First-principles data

Formula	Symmetry	System	Theory	Result	experiment
Li2MgCl4	Pc	-	r²SCAN	volume 24 Å³ per atom	-
NbTlOBr4	C2	-	vdW-DF-cx	energy of formation -1.3 eV per atom	-
Al2Pt3La5	I213	-	a learned potential, at 300 K with vibrations, on a structure that the potential relaxed and DFT didn't	volume at 300 K with vibrations by a learned potential 25.81 Å³ per atom	-
RbAlF4	P4/mbm	-	r²SCAN	net moment 0.0 μB per atom	-
MgH2	Pa-3	-	r²SCAN	bulk modulus 59 GPa	MgH2 (distorted CaF2 type): bulk modulus 47.4 GPa
GaAuP4	C2221	-	r²SCAN	volume 20 Å³ per atom	-
BiTlO2	P2/c	-	HSE06	energy of formation -0.9 eV per atom	-
Cs2KSbS4	I-42m	-	r2SCAN+rVV10	energy of formation -1.1 eV per atom	-
Cu3K3P2	R-3m	carriers: electrons	PBEsol, with HSE06's band energies	electron mobility from full matrix elements, along the best axis 97 cm²/(V s); electron mobility in the basal plane, where the crystal is tetragonal, trigonal or hexagonal 97 cm²/(V s); electron mobility along c, where the crystal is tetragonal, trigonal or hexagonal 54 cm²/(V s); weighted electron mobility, the mobility times the density-of-states mass to the power 3/2 90 cm²/(V s); momentum relaxation time of electrons 21 fs; size of the Seebeck coefficient with 10¹⁸ electrons per cm³, by that model 480 μV/K	-
Au3K3P2	R-3m	temperature: 600, doping: 19	PBEsol	calculated band gap of the bands used, negative for an overlap 1.07 eV	-
HoCrO4	I41/a	-	a learned potential, at 300 K with vibrations, on a structure that the potential relaxed and DFT didn't	volume at 300 K with vibrations by a learned potential 11.69 Å³ per atom	volume 11.74 Å³/atom (diffraction)
vacancy-ordered double perovskite cesium tin(IV) bromide	-	-	HSE06	calculated band gap 2.5 eV	-
Li4P	P-6m2	-	r²SCAN	energy of formation -0.5 eV per atom	-
LiCd2Bi	P4/mmm	-	r²SCAN	density 7.97 g/cm³; energy above competing phases 95 meV/atom; cohesive energy 1.66 eV/atom; states at Fermi level 0.30 per eV per atom	-
Ca3Ti2O7	Cmc21	-	r²SCAN	static permittivity 72	static permittivity 55 (ceramic, 298 K, at 1 MHz)
GaTi4N2H	P3m1	-	PBEsol with the coupling to phonons	Sommerfeld coefficient γ 9.92 mJ/(mol K²)	-